crystal	symmetry	case	method	remark	result	observed
orthorhombic PbZn2STe2	Imm2, #44	-	GW (G0W0 from r2SCAN)	-	calculated band gap 1.47 eV	-
monoclinic Na2Se5	C2/m, #12	-	r2SCAN	-	enthalpy of formation -0.56 eV per atom	-
tetragonal MnFe5Ga4	P4/mmm, #123	strained +3.38% in shear between [100] and [001]	PBEsol	-	electronic density of states near the Fermi level (within about 0.2 eV) 1.163 states/eV per atom; spin polarization near E_F -21.45 %; largest local magnetic moment (spin contribution) 1.996 Bohr magnetons; E_strain 5.835 meV/atom; shear stress σ_s 4.753 GPa	-
hexagonal Ta2GaGe	P63/mmc, #194	-	vdW-DF-C09	-	electronic density of states near the Fermi level (within about 0.2 eV) 0.558 states/eV per atom	-
monoclinic BaAg2GeSSe3	Cm, #8	-	SCAN	-	50th-percentile optical transition energy 5.115 eV	-
rhombohedral SrVF6	R-3m, #166	FM state	HSE06	-	calculated band gap 3.23 eV	-
tetragonal B5N4P	I-4m2, #119	-	r2SCAN	-	atomic volume 6.9 Å³ per atom	-
trigonal RbAgSiCl6	P312, #149	at p = 1 GPa	PBEsol	-	50th-percentile optical transition energy 9.057 eV	-
rock-salt chromium monocarbide	-	-	AM05	-	atomic volume 8.2 Å³ per atom	-
orthorhombic ScPd2Ga	Cmcm, #63	-	HSE06	doubtful: it includes the strain energy of another functional's geometry	enthalpy of formation -1.01 eV per atom	-
tetragonal Nb3Au2	I4/mmm, #139	-	HSE06	-	compression modulus 190 GPa	-
Fe2B	I4/mcm	-	r2SCAN+rVV10	doubtful	atomic volume 9.1 Å³ per atom	volume 9.24 Å³/atom (diffraction)
Ba4N2S	Fd-3m	-	PBEsol+D3(BJ)	-	enthalpy of formation -1.22 eV per atom	-
Mg3Sc2Co2	C2/m	-2.4% uniaxial strain along [001]	r2SCAN	-	unit-cell parameter a 9.670 Å; unit-cell edge length b 4.069 Å; lattice parameter c 6.546 Å; crystal density 3.655 g/cm^3; mean nearest-neighbour (NN) spacing 2.510 Å; minimum first-shell coordination distance d_min of Mg 2.625 Å	-
Al4Ti3O12	R-3	-	r2SCAN	-	directional harmonic mean hole mass ⟨1/m_h*⟩⁻¹ 1.062 m_e	-
cubic elemental rhodium	Fm-3m, #225	uniaxially strained by -1.2% along [111]	HSE06	-	atomic volume 13.4 Å³ per atom	unstrained Rh (Fm-3m): volume 13.75 Å³/atom (diffraction)
rhombohedral SnGe3Se2Te2	R3m, #160	-2.25% [1-100] uniaxial strain, lateral dimensions fixed	r2SCAN+rVV10	doubtful: the gap is so narrow that the bands may be inverted	conduction-band effective mass 0.21 m_e	-
monoclinic Cs2HfF4Br2	C2/m, #12	under biaxial strain of +3% in the (001) plane	PBEsol	-	calculated lowest direct bandgap 4.997 eV	-
HfSiO4	Cmmm	+2.4% biaxial strain in the (010) plane	HSE06	-	unit-cell parameter a 6.447 Å; unit-cell edge length b 6.469 Å; lattice parameter c 3.016 Å; crystal density 7.144 g/cm^3; mean nearest-neighbour (NN) spacing 1.881 Å; minimum first-shell coordination distance d_min of Hf 2.069 Å	unstrained HfSiO4 (zircon type (hafnon), I41/amd): density 6.97 g/cm³ (synthetic)
tetragonal MgZn3Se4	P-4m2, #115	-	HSE06	-	enthalpy of formation -1.00 eV per atom	-
Mg2PtPd3	Cmmm	+1.5% biaxial strain in the (001) plane	PBEsol	-	electronic density of states near the Fermi level (within about 0.2 eV) 0.441 states/eV per atom; E_strain 1.964 meV/atom; mean in-plane stress σ_∥ (positive = tensile) 1.454 GPa	-
tetragonal Zn4SSe2Te	P-4m2, #115	-	PBEsol	-	lowest optical phonon frequency at Γ (imaginary shown as negative) 54.54 cm⁻¹	-
rhombohedral silver(I) metaphosphate	R-3, #148	-	r2SCAN	doubtful	directional harmonic mean hole mass ⟨1/m_h*⟩⁻¹ 1.539 m_e	-
Co3In2	P-3m1	-	TM	-	enthalpy of formation 0.17 eV per atom	-